Calculated properties

HfSnO4 (space group P-3m1) was studied in DFT-LDA (remark: doubtful), where its orientationally averaged effective hole mass (harmonic average) equals 2.801 m_0.
An isolated sheet of HgSnSeTe (in-plane strain: +1.5%, biaxial) was studied in GGA-PBE (remark: doubtful), where its ionization energy equals 4.82 eV.
Within GGA-PBE, cubic TiPbO<sub>3</sub> (space group Pm-3m, No. 221) is found to have a volume of 12.5 Å3/atom. Experiment gives TiPbO3 (P4mm) a volume of 12.66 Å³/atom (90 K, diffraction).
scandium yttrium aluminum oxide (ScYAl<sub>2</sub>O<sub>6</sub>) (space group P4/mmm, No. 123) (under 20 GPa pressure) was studied in MACE-MPA-0 (machine-learned potential), where its volume equals 9.2 Å3/atom.
Rb2Sn2H5Br (space group P4/mmm) (at 3 GPa) was studied in GGA-PBE, where its volume equals 19.8 Å3/atom.
iron cobalt nickel silicide (Fe<sub>2</sub>Co<sub>6</sub>NiSi<sub>3</sub>) (space group I4/mmm, No. 139) was studied in vdW-DF-cx, where its magnetic moment per atom equals 0.99 μB/atom.
Within GGA-PBE, ordered Si<sub>0.5</sub>Ge<sub>0.5</sub> (space group R3m, No. 160) is found to have a volume of 22.4 Å3/atom.
Within GGA-PBEsol, calcium indium arsenide (CaInAs) (space group P6<sub>3</sub>/mmc, No. 194) is found to have a theoretical band gap E<sub>g</sub> of 0.00 eV.
Within GGA-PBE, rock-salt ZrN (space group Fm-3m) is found to have a volume of 12.2 Å3/atom. Experiment gives it a volume of 11.99 Å³/atom (diffraction).
Ni<sub>2</sub>OSBr<sub>2</sub> (space group Pmm2, No. 25) (under 3 GPa pressure) was studied in DFT-LDA, where its electronic DOS in a window of about ±0.2 eV centered on the Fermi energy equals 0.496 states/eV per atom, its spin polarization around the Fermi energy equals 9.79 % and its maximum atom-resolved spin moment equals 0.300 μ_B.
Within PBE0, zinc-blende AlP is found to have a theoretical band gap E<sub>g</sub> of 3.05 eV. When AlP (F-43m) is measured, the band gap is 2.45 eV (300 K).
Re<sub>2</sub>Mo<sub>2</sub>S<sub>7</sub>Se (space group P3m1, No. 156) was studied in PBE+D3(BJ), where its electronic DOS in a window of about ±0.4 eV centered on the Fermi energy equals 0.399 states/eV per atom.